Calculated properties

Task: estimate the HISS result for a (110) film of Ti2ZnGe3 (about 8 Å thick (on the ordered crystal's own axes), with Zr for the outermost Ti).
Answer: workfunction 3.97 eV

Q: What does HSE06 give for Ba₂Mn₂CoNiP₄ [C222]?
A: The heat of formation is -0.47 eV per atom.

Task: estimate the PBEsol result for tI32-BaGe₃.
Answer: heat of formation -0.39 eV per atom

Task: estimate the r²SCAN+rVV10 result for a neutral missing germanium atom (VGe) (site 2 of 3) in Ge₃Sb₂Se₃Te₃ [P1] (33 atoms per supercell, pure elements as reference) (remark: doubtful: it includes the strain energy of another functional's geometry).
Answer: formation enthalpy 0.99 eV

Q: What does HSE06 give for Ta₃Ru₂Al [P4/mmm]?
A: The calculated band-gap energy is 0.00 eV.

Task: estimate the PET-MAD-S 1.6 (machine-learned potential) result for Hf₂Ta₄NbC₇ [I4mm].
Answer: bulk elastic modulus 246 GPa

Q: What does LDA give for oxygen at the fluorine position (OF) in LiF₂H [R-3m] (sublattice concentration 1/16) (remark: doubtful: it includes the strain energy of another functional's geometry)?
A: The substitutional energy is 4.14 eV.

Q: What does PBEsol give for ordered Cd₀.₂Hg₀.₂Zn₀.₆Te [R3m]?
A: The mean atomic volume is 30.4 A^3/atom.

Q: What does r²SCAN+SOC give for a (1 0 1)-oriented Ta₄Pt₅Zn surface [P4/mmm] (film 8.3 angstroms in thickness)?
A: The workfunction is 4.54 eV.

Q: What does r²SCAN+SOC give for titanium at the hafnium position (TiHf) (6-fold site) in Hf₃Co₄Ge₄ [C2/m] (sublattice concentration 1/9) (remark: doubtful: it includes the strain energy of another functional's geometry)?
A: The substitutional energy is 0.40 eV.

Q: What does r²SCAN give for Zr₄NbZn₃ [P4/mmm]?
A: The density of states within about 0.4 eV of the Fermi energy is 0.826 states/eV per atom.

Task: estimate the r²SCAN result for chlorine at the carbon position (ClC) (site 2 of 3) in Nb₈C₃N₅ [Amm2] (sublattice concentration 1/6).
Answer: substitutional energy 0.74 eV

Q: What does r²SCAN+D3(BJ) give for a neutral copper-on-silicon antisite defect (CuSi) (next to 6 Cu and 3 Mg) in MgCuSi [P31m] (27 atoms per supercell, pure elements as reference) (remark: doubtful: it includes the strain energy of another functional's geometry)?
A: The formation enthalpy is 0.16 eV.

Task: estimate the mBEEF result for lanthanum at the scandium position (La_Sc) (14-fold site) in Sc₃VRu₄ [P4/mmm] (sublattice concentration 1/12) (remark: doubtful: it includes the strain energy of another functional's geometry).
Answer: substitutional energy 1.71 eV

Task: estimate the PET-OMAD-S (machine-learned potential) result for Cs₃La₃TeS₅ [Cm].
Answer: Voigt–Reuss–Hill shear modulus 14.53 GPa, E_VRH 37.92 GPa, max. Γ phonon freq. (computed cell) 212.2 1/cm, CsLaS₂–CsLaTe₂ mixing energy (R-3m endmembers as reference) -0.067 meV per atom, Hill-averaged Poisson ratio 0.305 and longitudinal acoustic velocity (polycrystalline average) 3.348 km s⁻¹

Task: estimate the HSE06 result for a neutral mercury-on-calcium antisite defect (HgCa) in SrCaHgP₂ [Cmc2₁] (30 atoms per supercell, pure elements as reference) (remark: doubtful: it includes the strain energy of another functional's geometry).
Answer: formation enthalpy 3.26 eV

Task: estimate the N12 result for a (0 1 0)-oriented BaCuBiSe₃ surface [P2₁/m] (film 8.3 angstroms in thickness).
Answer: E_vac − E_VBM 4.10 eV

Task: estimate the HSE06 result for a (0 1 0)-oriented WAs₂ surface [C2/m] (film 6.6 angstroms in thickness) (remark: doubtful: it includes the strain energy of another functional's geometry).
Answer: surface formation energy 1.51 J/m²

Task: estimate the TM result for GdBi₂O₄Cl [P4/mmm].
Answer: maximum spin magnetic moment on a single atom 6.746 μB

Task: estimate the r²SCAN+rVV10 result for VTaCSe₂ [P3m1].
Answer: density of states within about 0.2 eV of the Fermi energy 0.220 states/eV per atom

Q: What does PET-OMat-S (machine-learned potential) give for a neutral missing nitrogen atom (VN) (site 1 of 8) in ordered In₀.₃₇₅Al₀.₆₂₅N [Cm] (48 atoms per supercell, pure elements as reference)?
A: The formation enthalpy is 1.87 eV.

Q: What does PBE0 give for a neutral missing oxygen atom (Va_O) (site 2 of 2) in TiVO₃ [R32] (40-atom simulation cell)?
A: The calculated widest gap in the density of states around EF is 1.832 eV, the calculated E_LUMO − E_HOMO is 1.832 eV, the total spin moment per cell is 0.000 μB and the maximum spin magnetic moment on a single atom is 2.382 μB.

Q: What does r²SCAN give for nitrogen at the oxygen position (NO) (2-fold site) in TiO₂ [I4/m] (sublattice concentration 1/24)?
A: The total spin moment per cell is 1 μB and the maximum spin magnetic moment on a single atom is 0.591 μB.

When GaS (3-layer polytype, R-3m) is measured, the band gap is 2.55 eV (film, room-temperature photoluminescence).
Task: estimate the LDA result for Cd substituting for Ga in GaS [R-3m] (1 in 14).
Answer: calculated widest gap in the density of states around EF 1.051 eV and calculated E_LUMO − E_HOMO 0.000 eV